Computed values

## ErAgTe2 (space group P-421m), (001) slab, slab thickness = 9.4 Å
PBEsol+D3(BJ)+U+SOC results
maximum atom-resolved spin moment: 2.826 μB
largest absolute orbital contribution to an atom's magnetic moment: 3.304 μB

## NaTi5Se8 (space group C2/m), neutral Ti vacancy (site 3 of 3), 28-atom cell, from the pure elements
LDA results
remark: doubtful: it includes the strain energy of another functional's geometry
defect formation energy: 2.6 eV

## Hf4Ru3Ir (space group I4/mmm), (100) slab, slab thickness = 4.6 Å
PET-OMAD-S (machine-learned potential) results
surface energy per unit area: 2.0 J/m^2

## YPt2B2C (space group I4/mmm)
PET-OMat-S (machine-learned potential) results
K0: 205 GPa

## La8AgSn2 (space group C2/m)
PET-MAD-S 1.6 (machine-learned potential) results
remark: doubtful: it relaxed to a cell whose proportions differ from the given one's by over 8%
V/N: 32 A^3/atom

## AgInTe2 (space group I-42d), selenium atom occupying a tellurium lattice site, 1/16 substitution
vdW-DF results
remark: doubtful: it includes the strain energy of another functional's geometry
ΔE_sub: -0.3 eV

## Ga2Al4P3Sb3 (space group Pm), neutral native phosphorus interstitial, 48 atoms per supercell, pure elements as reference
r²SCAN results
defect formation energy: 2.4 eV

## CaPd2Ag4 (space group I4/mmm), neutral palladium antisite on the silver site, 28 atoms per supercell, pure elements as reference
GGA-PBEsol results
defect formation energy: -0.2 eV

## CoPd3Zr2Si4 (space group C222)
GGA-PBEsol results
mixing energy relative to Co2ZrSi2 and Pd2ZrSi2 in the I4/mmm structure: 25.53 meV atom⁻¹
Hill-averaged Poisson ratio: 0.316
vL (polycrystal): 6.096 km s⁻¹
shear sound speed (polycrystalline): 3.160 km s⁻¹
elastic Debye temperature θD: 427.5 K

## MgWO4 (space group C2/c), nanosheet, layer count 2
HSEsol results
computed lowest direct band-gap energy E_dir: 5.561 eV
experiment: MgWO4 (P2/c): optical gap 4.17 eV (at an unstated temperature, by ultraviolet–visible spectroscopy, on a sample made by solid-state reaction)

## CdCoC2O6 (space group R-3), N substituting for O, 1 in 24
HISS results
remark: doubtful
computed largest gap near EF: 3.916 eV

## hexagonal GaS
PBEsol+D3(BJ) results
computed largest gap near EF: 1.595 eV
computed occupied-unoccupied gap: 1.595 eV
experiment: band gap 2.5 eV

## Ti3Cu4Al (space group Pmm2), iron atom occupying a copper lattice site (site 3 of 3), 1/16 substitution
r²SCAN+rVV10 results
density of electronic states g(E) within roughly 0.4 eV on either side of the Fermi level: 0.673 states/eV per atom
spin polarization near the Fermi level: -4.63 %
net spin magnetization integrated over the cell: 2 μB
maximum atom-resolved spin moment: 2.330 μB

## La2NiSn4 (space group Amm2), (110) surface, 4.8 Å film
r²SCAN+rVV10 results
computed band gap: 0.0 eV

## SrCuIn3 (space group I4mm), Fe substituting for Cu, 1 in 5
r²SCAN results
density of electronic states g(E) within roughly 0.4 eV on either side of the Fermi level: 0.391 states/eV per atom
spin polarization near the Fermi level: -6.17 %
maximum atom-resolved spin moment: 3.032 μB

## Ti4Bi3Sb (space group R3)
PET-MAD-S 1.6 (machine-learned potential) results
K0: 89 GPa

## NbW6CN6 (space group P3m1), As substituting for N (site 4 of 6), 16.7% As
PBEsol+DMFT results
maximum dynamically screened moment of a d shell in the paramagnetic state: 0.034 μB
largest equal-time local magnetic moment of any d shell: 1.581 μB

## Al8P7As (space group Amm2), gallium atom occupying an aluminum lattice site (site 6 of 6), 1/16 substitution
GGA-PBEsol results
ΔE_sub: 0.4 eV

## WN (space group Pm-3m), oxygen atom occupying a nitrogen lattice site, 1/12 substitution
MS2 results
density of electronic states g(E) within roughly 0.4 eV on either side of the Fermi level: 0.295 states/eV per atom

## Ge2BiGaTe5 (space group R3m), aluminum atom occupying a germanium lattice site (site 1 of 2), 12.5% Al substitution
r²SCAN results
density of electronic states g(E) within roughly 0.4 eV on either side of the Fermi level: 0.305 states/eV per atom

## La3Ni2Si3 (space group Cmcm), (010) slab, slab thickness = 10.9 Å
r²SCAN results
surface energy per unit area: 0.9 J/m^2

## Zr4CN2 (space group Imma)
vdW-DF-C09 results
remark: doubtful: it includes the strain energy of another functional's geometry
formation enthalpy: -1.6 eV per atom

## CeCuOS (space group P4/nmm)
GGA-PBEsol results
magnetization M: 0.2 μB per atom

## TiAsSe4 (space group P2/m)
PBEsol+DMFT results
maximum dynamically screened moment of a d shell in the paramagnetic state: 0.068 μB
largest equal-time local magnetic moment of any d shell: 1.481 μB
m*/m_band: 1.033

## Zr3TiC2Sn2 (space group P3m1)
HSE results
density of electronic states g(E) within roughly 0.4 eV on either side of the Fermi level: 0.329 states/eV per atom

## FeCo3Ga2 (space group P4/mmm)
LDA results
magnetization M: 0.8 μB per atom

## CaNiPN (space group P4/nmm)
HSEsol results
density of electronic states g(E) within roughly 0.2 eV on either side of the Fermi level: 0.290 states/eV per atom

## TaS2, bromine atom occupying a sulfur lattice site in a sheet, 1/24 substitution
r²SCAN+SOC results
electron work function: 5.3 eV

## AuSnAs (space group P3m1), (11-20) slab, slab thickness = 9.8 Å
HSE results
electron work function: 4.7 eV

## TaCoCuAl (space group P4mm)
WC results
density of electronic states g(E) within roughly 0.4 eV on either side of the Fermi level: 0.649 states/eV per atom

## V11Ru (space group C2/m), Ti substituting for V (site 1 of 5), 1 in 22
HSE results
density of electronic states g(E) within roughly 0.4 eV on either side of the Fermi level: 0.986 states/eV per atom

## MnPt2Ni9 (space group P-3m1), (0001) surface, 12.4 Å film
GGA-PBEsol results
electron work function: 5.2 eV